Computed values

HSE06 run on Sn2TiO4 [P42/mbc], Lu atom occupying a Ti lattice site, 1 in 4 finished: theoretical widest gap near the Fermi level = 1.732 eV, theoretical gap between filled and empty levels = 0.000 eV [experiment: Sn2TiO4 (P42/mbc): optical gap = 1.5 eV (roughly, the onset of the photovoltage, at an unstated temperature, by surface photovoltage spectroscopy, on a powder)]
PBEsol run on Cd3Ga2HfO8 [P1], Ag atom occupying a Cd lattice site (site 3 of 3), 1 in 6 (remark: doubtful: it relaxed to a cell whose proportions differ from the given one's by over 8%) finished: theoretical widest gap near the Fermi level = 0.865 eV, theoretical gap between filled and empty levels = 0.165 eV
HSE06 run on Ag2CO3 [P21/m], Pt atom occupying an Ag lattice site, 1 in 12 (remark: doubtful) finished: theoretical widest gap near the Fermi level = 1.175 eV [experiment: undoped Ag2CO3 (monoclinic, P21/m): band gap = 2.5 eV]
r²SCAN+D3(BJ) run on Ga6Al2P3As5 [Pm] finished: theoretical widest gap near the Fermi level = 1.559 eV, theoretical gap between filled and empty levels = 1.559 eV
mBJ run on GeSi2 [Pm] finished: theoretical widest gap near the Fermi level = 1.095 eV, theoretical gap between filled and empty levels = 1.095 eV
HSE06 run on RbLi2YCl6 [R-3] finished: theoretical widest gap near the Fermi level = 6.733 eV, theoretical gap between filled and empty levels = 6.733 eV
BEEF-vdW run on chalcopyrite AgAlS2, Sn atom occupying an Ag lattice site, 1 in 8 (remark: doubtful) finished: theoretical widest gap near the Fermi level = 1.374 eV [experiment: undoped AgAlS2 (I-42d): band gap = 3.13 eV (single crystal, room-temperature gap)]
B1WC run on Pb3SnO6 [R-3] finished: theoretical widest gap near the Fermi level = 1.771 eV, theoretical gap between filled and empty levels = 1.771 eV
HSE06 run on FeSi-type RuSi [P213], F atom occupying a Si lattice site, 1 in 16 finished: theoretical widest gap near the Fermi level = 0.440 eV, theoretical gap between filled and empty levels = 0.000 eV [experiment: undoped RuSi (P213): band gap = 0.26 eV (electrical transport)]
r²SCAN run on AgBC4N4 [P-43m], Br atom occupying a N lattice site, 1 in 16 finished: theoretical widest gap near the Fermi level = 2.034 eV, theoretical gap between filled and empty levels = 1.363 eV
HSE06 run on Ge3STe2 [P1] finished: theoretical widest gap near the Fermi level = 0.253 eV, theoretical gap between filled and empty levels = 0.253 eV
CAM-B3LYP+SOC run on stannite Cu2ZnGeS4 [I-42m], Sn atom occupying a Zn lattice site, 1 in 4 finished: theoretical widest gap near the Fermi level = 3.623 eV, theoretical gap between filled and empty levels = 3.623 eV [experiment: undoped Cu2ZnGeS4 (stannite, I-42m): band gap = 2.25 eV (300 K, direct)]
HSE06 run on Cs4HBr3 [Cmmm], Te atom occupying a Br lattice site (site 1 of 2), 8.33% Te finished: theoretical widest gap near the Fermi level = 2.922 eV, theoretical gap between filled and empty levels = 1.042 eV, net spin moment of the cell = 1 μB, largest spin moment on one atom = 0.823 μB
LDA run on NaNb3O8 [Pmmn] finished: theoretical widest gap near the Fermi level = 2.688 eV, theoretical gap between filled and empty levels = 2.688 eV
HISS run on BaSi2 [P4332], Cd atom occupying a Si lattice site, 6.25% Cd finished: theoretical widest gap near the Fermi level = 0.259 eV, theoretical gap between filled and empty levels = 0.259 eV [experiment: undoped BaSi2 (Pnma): band gap = 1.24 eV (diffuse reflectance)]
HSE06 run on wurtzite-stannite Cu2HgGeS4 [Pmn21] finished: theoretical widest gap near the Fermi level = 1.228 eV, theoretical gap between filled and empty levels = 1.228 eV [experiment: band gap = 1.6 eV (high-temperature orthorhombic)]
PBEsol run on LiSrBi [Pnma] finished: theoretical widest gap near the Fermi level = 0.520 eV, theoretical gap between filled and empty levels = 0.520 eV
HSE06 run on ordered Cd0.4Zn0.6Se [R3m], neutral vacancy on the Se sublattice (site 4 of 5), 40-atom cell finished: theoretical widest gap near the Fermi level = 1.758 eV, theoretical gap between filled and empty levels = 1.758 eV
M08-HX run on SrBi2O4 [C2/m], Ga atom occupying a Bi lattice site (site 2 of 2), 1 in 8 finished: theoretical widest gap near the Fermi level = 6.455 eV, theoretical gap between filled and empty levels = 6.455 eV
HSE06 run on Ba2CaPd3O6 [Fmmm], Bi atom occupying a Pd lattice site (site 2 of 2), 1 in 6 finished: theoretical widest gap near the Fermi level = 0.722 eV, theoretical gap between filled and empty levels = 0.717 eV, net spin moment of the cell = 1 μB, largest spin moment on one atom = 0.146 μB
HSE06+D3(BJ) run on Hf3ZrS7Se [Pm], neutral vacancy on the S sublattice (site 1 of 7), 24-atom cell (remark: doubtful) finished: theoretical widest gap near the Fermi level = 1.136 eV, net spin moment of the cell = 0.000 μB
M06-SX run on pyrite-type PdN2 [Pa-3] (remark: doubtful: the k-points may have missed a band edge, or a crossing of bands) finished: theoretical widest gap near the Fermi level = 0.324 eV, theoretical gap between filled and empty levels = 0.324 eV
HSE06 run on YScIn2N4 [P21/m] finished: theoretical widest gap near the Fermi level = 2.234 eV, theoretical gap between filled and empty levels = 2.234 eV
PBEsol run on MgCd3Se2Te2 [P3m1], As atom occupying a Se lattice site (site 1 of 4), 1 in 12 finished: theoretical widest gap near the Fermi level = 0.436 eV, theoretical gap between filled and empty levels = 0.000 eV
GW (G₀W₀@PBEsol) run on Pb4SSeTe2 [P2/m], neutral S-on-Te antisite (site 2 of 2), 32-atom cell finished: theoretical widest gap near the Fermi level = 0.757 eV, theoretical gap between filled and empty levels = 0.757 eV
HSE06+D3(BJ) run on In2GaSe3 [C2/m], Si atom occupying a Ga lattice site, 1 in 6 finished: theoretical widest gap near the Fermi level = 1.493 eV, theoretical gap between filled and empty levels = 0.000 eV
r²SCAN run on MgSc2SnO6 [R3], Zn atom occupying a Mg lattice site, 1 in 4 finished: theoretical widest gap near the Fermi level = 4.232 eV, theoretical gap between filled and empty levels = 4.232 eV
HSE06 run on Ga5AlP4Sb2 [Pmm2], neutral vacancy on the Ga sublattice (site 2 of 3), 48-atom cell finished: theoretical widest gap near the Fermi level = 0.649 eV, theoretical gap between filled and empty levels = 0.000 eV
GW (G₀W₀@r²SCAN) run on ZrS3 [P21/m], vanadium atom occupying a Zr lattice site, 1 in 8 finished: theoretical widest gap near the Fermi level = 1.371 eV, theoretical gap between filled and empty levels = 1.371 eV [experiment: undoped ZrS3 (P21/m): band gap = 1.91 eV]
HSE06 run on CsK2Au3Sb2 [R-3m] finished: theoretical widest gap near the Fermi level = 1.476 eV, theoretical gap between filled and empty levels = 1.476 eV
evGW0@PBEsol run on Rb2Pt3S4 [Fmmm], neutral S self-interstitial, 36-atom cell finished: theoretical widest gap near the Fermi level = 2.175 eV, theoretical gap between filled and empty levels = 2.175 eV
evGW@r²SCAN run on BeCu2Br4 [I-42m] finished: theoretical widest gap near the Fermi level = 4.131 eV, theoretical gap between filled and empty levels = 4.131 eV